Crystal & Symmetry & System & Functional & Remark & Result & measured \\
\hline
Ta3NbIr8 & P3m1 & - & DFT-LDA & - & average DOS within approximately ±0.4 eV of the Fermi level 0.881 states/eV per atom & - \\
lanarkite-type Pb$_{2}$MoO$_{5}$ & - & +2% uniaxial strain parallel to [010] & LAK & - & hole effective mass (harmonic mean over directions) 2.238 mₑ & - \\
ScLaSi$_{2}$O$_{7}$ & C2 & - & GGA-PBE & - & CBM effective mass 2.13 mₑ & - \\
SbNbC$_{2}$ & P6$_{3}$mc & - & DFT-LDA & doubtful: it relaxed to a cell whose proportions differ from the given one's by over 8% & ΔH$_{f}$ 0.80 eV/atom & - \\
MnNiAs$_{2}$ & P$\bar{3}$m1 & biaxial ε$_{∥}$ = -3.6%, (0001) plane & MACE-MPA-0 (machine-learned potential) & not the ground state & atomic volume 15.0 Å³/atom & - \\
SbInNi$_{2}$O$_{6}$ & R3 & biaxial ε$_{∥}$ = +3%, (0001) plane & HSE03 & - & magnetic moment 0.00 μB/atom & - \\
VCr$_{3}$C$_{4}$ & Pmmm & - & GGA-PBE & - & unit-cell parameter a 2.905 angstrom; cell parameter along the b axis 4.110 angstrom; c-axis lattice parameter 5.790 angstrom; crystallographic density D$_{x}$ 6.125 g/cm3; nearest-neighbor distance averaged over all atoms 2.043 angstrom & - \\
SnGeSi$_{10}$ & Cm & biaxial ε$_{∥}$ = -1%, (100) plane & r²SCAN & - & unit-cell parameter a 6.812 angstrom; cell parameter along the b axis 11.65 angstrom; c-axis lattice parameter 6.726 angstrom; crystallographic density D$_{x}$ 3.112 g/cm3; nearest-neighbor distance averaged over all atoms 2.357 angstrom; shortest Sn–neighbor distance in the first coordination shell 2.530 angstrom & - \\
PtCo$_{3}$Ge$_{2}$Si$_{2}$ & Pm & +2% uniaxial strain parallel to [001] & r²SCAN & - & atomic volume 13.1 Å³/atom & - \\
ordered PtGe$_{0.25}$Si$_{0.75}$ & R3m & - & PET-OMat-S (machine-learned potential) & - & atomic volume 15.6 Å³/atom & - \\
Cd2SeTe & R3m & +2% biaxial strain in the (0001) plane & HSE06@PBE & - & calculated bandgap energy 0.77 eV & - \\
rhombohedral Sb & - & biaxial ε$_{∥}$ = -1%, (0001) plane & revPBE+D3(BJ) & doubtful & average DOS within approximately ±0.2 eV of the Fermi level 0.133 states/eV per atom & - \\
PdRuFe$_{4}$ & Cmme & biaxial ε$_{∥}$ = +2.4%, (001) plane & GGA-PBE & - & d$_{max}$ from Pd to its first coordination shell 3.078 angstrom; out-of-plane strain ε$_{⊥}$ for the (001) orientation -1.842 % & - \\
FeTeS & P2$_{1}$/c & - & GGA-PBE & - & atomic volume 17.3 Å³/atom & - \\
Ta3NbO10 & Cm & -1.5% biaxial strain in the (100) plane & GGA-PBEsol & - & hole effective mass (harmonic mean over directions) 1.887 mₑ; strain energy 6.087 meV per atom; mean in-plane normal stress in the tension-positive convention -3.850 GPa & - \\
PtS & P4$_{2}$/mmc & +2% (001) biaxial strain, out-of-plane dimension fixed & optB88-vdW & - & strain energy 11.51 meV per atom; mean in-plane normal stress in the tension-positive convention 4.512 GPa & - \\
orthorhombic TiNiSi & Pnma & -1% biaxial strain in the (001) plane & GGA-PBE & - & atomic volume 13.0 Å³/atom & unstrained TiNiSi (Pnma): volume = 13.19 Å³/atom (diffraction) \\
Pb$_{3}$ZrTi$_{2}$O$_{9}$ & P4mm & - & r²SCAN & doubtful: it includes the strain energy of another functional's geometry & ΔH$_{f}$ -2.58 eV/atom & - \\
Sc$_{2}$FeSe$_{4}$ & Fd$\bar{3}$m & - & GGA-PBE & - & largest atomic spin magnetic moment 3.218 Bohr magnetons & - \\
Ba$_{4}$Ti$_{3}$O$_{10}$ & Cmce & -2.4% uniaxial strain parallel to [010] & GGA-PBEsol & - & atomic volume 13.4 Å³/atom & - \\
Bi2Te2S & R-3m & +1.2% biaxial strain in the (0001) plane & PET-OMAD-S+D3(BJ) (machine-learned potential) & - & atomic volume 29.1 Å³/atom & unstrained Bi2Te2S (R-3m): volume = 32.29 Å³/atom (diffraction) \\
SiO$_{2}$ & P1 & biaxial ε$_{∥}$ = -1.2%, (001) plane & Vashishta (force field) & - & strain energy 0.782 meV per atom; mean in-plane normal stress in the tension-positive convention -0.626 GPa & - \\
ordered Sc$_{0.75}$Al$_{0.25}$N & C2/m & biaxial ε$_{∥}$ = -1.6%, (001) plane & PET-OMat-S (machine-learned potential) & - & atomic volume 10.6 Å³/atom & - \\
Mg$_{3}$VN$_{3}$ & Cmcm & - & GGA-PBEsol & - & atomic volume 11.8 Å³/atom & - \\
TiSi & P63/mmc & - & DFT-LDA & doubtful & average DOS within approximately ±0.2 eV of the Fermi level 0.579 states/eV per atom & - \\
Sb$_{2}$PCl$_{2}$I & - & ultrathin sheet & r²SCAN & - & E$_{vac}$ − E$_{CBM}$ 3.97 eV & - \\
NiPS$_{3}$ & C2/m & biaxial ε$_{∥}$ = +1.5%, (001) plane & DFT-LDA & - & magnetic moment 0.00 μB/atom & - \\
hexagonal ZnS & - & - & GW (G0W0 from PBE) & - & calculated minimum direct band gap 3.163 eV & band gap = 3.91 eV (2H, 2 K, gap at Gamma) \\
InCuOTe & Pmm2 & external pressure of 0.5 GPa & GGA-PBEsol & - & average DOS within approximately ±0.2 eV of the Fermi level 0.307 states/eV per atom; mean magnitude of the group velocity on the Fermi surface 4.166 10⁵ m/s & - \\
Ti$_{3}$MoSi$_{3}$Ge & Pm & -1% uniaxial strain parallel to [100] & r²SCAN & - & average DOS within approximately ±0.2 eV of the Fermi level 0.504 states/eV per atom; strain energy 0.758 meV per atom; tension-positive uniaxial stress -1.439 GPa & - \\
SnSiGe2 & P-4m2 & -2% uniaxial strain along [100] & PET-MAD-S 1.6 (machine-learned potential) & - & atomic volume 24.6 Å³/atom & - \\
NbWO$_{5}$ & Amm2 & - & PET-OMAD-S (machine-learned potential) & - & bulk modulus B 204 GPa & - \\